Computed values

1. L12 Pt₃Pb, non-spin-polarized: DFT-r2SCAN ΔHf -0.12 eV per atom
2. tetragonal Ce2 Fe1 Sb4 [No. 115]: DFT-r2SCAN ΔHf -0.78 eV per atom
3. MnCo4Ga2Al [I4/mmm]: DFT-r2SCAN ΔHf -0.26 eV per atom
4. cubic dicesium oxide [No. 227]: DFT-PBE ΔHf -0.97 eV per atom; vs measured: Cs2O (R-3m): formation enthalpy = -345.9 kJ/mol (298 K, thermochemical tables)
5. Cr3GeN [P4/mbm], no spin: DFT-r2SCAN ΔHf -0.03 eV per atom
6. hexagonal Os1 Te1 Th2 [No. 194]: DFT-PBE ΔHf -0.83 eV per atom
7. monoclinic Pd1 Se6 Ta2 [No. 12]: optB86b-vdW ΔHf -0.69 eV per atom
8. Fe7InN2 [Fm-3m]: DFT-r2SCAN ΔHf 0.00 eV per atom
9. RbMn4As3 [R3m]: r2SCAN+rVV10 ΔHf -0.49 eV per atom
10. monoclinic Ba2 C1 Mn1 O5 [No. 7]: DFT-r2SCAN ΔHf -2.38 eV per atom
11. hexagonal cobalt monogermanide [No. 191]: DFT-r2SCAN ΔHf -0.06 eV per atom
12. tetragonal As1 Eu1 La1 [No. 139]: DFT-r2SCAN ΔHf -1.12 eV per atom
13. hexagonal Bi1 Cl2 F6 K1 [No. 194]: DFT-r2SCAN ΔHf -1.91 eV per atom
14. LiFe6Ge6 [P6/mmm]: DFT-PBE ΔHf -0.20 eV per atom
15. trigonal Cu1 P2 Rh1 S6 [No. 163]: r2SCAN+rVV10 ΔHf -0.38 eV per atom
16. cubic Mg3 Mn1 S4 [No. 215]: r2SCAN+rVV10 ΔHf -1.49 eV per atom